DFT results

[DFT-LDA] GeBiSbTe4, sheet (remark: doubtful): EA = 5.11 eV
[DFT-LDA] Pb3CdTe2Se2 (P2_1/m), (2,2) superlattice: calculated bandgap energy = 0.22 eV
[r2SCAN+rVV10] Mo2S2TeSe (R3m), (1,1) superlattice: calculated bandgap energy = 0.56 eV
[optB88-vdW] Cu2ScGaO4 (P-3m1), 1 + 1 superlattice (remark: doubtful: it includes the strain energy of another functional's geometry): heat of formation = -2.07 eV per atom
[PBE+D3(BJ)] InTe, isolated sheet: heat of formation = -0.19 eV per atom
[HSE06@PBE] SnBiSbTe4, sheet, two layers, parallel, Te over a deeper Te (remark: doubtful): EA = 4.18 eV
[PBE+D3(BJ)] 4H-ZnS (P63mc): atomic volume = 19.4 Å³ per atom; vs lab value: volume 19.81 Å³/atom (4-layer polytype, diffraction)
[DFT (PBE)] Pd2AgSn (Fm-3m): electronic density of states near the Fermi level (within about 0.4 eV) = 0.383 states/eV per atom
[PBE+D3(BJ)] NbWS2Te2 (P3m1) (remark: doubtful): electronic density of states near the Fermi level (within about 0.4 eV) = 0.463 states/eV per atom
[DFT-LDA] Al2AsSb (R3m): calculated bandgap energy = 0.43 eV
[optB88-vdW] Pd2Cu2InSnBi2 (P3m1), (2,2) superlattice: atomic volume = 22.1 Å³ per atom
[DFT-LDA] SiTe2, isolated sheet, 2L, θ = 0°, Te aligned over a deeper Te atom: calculated bandgap energy = 0.00 eV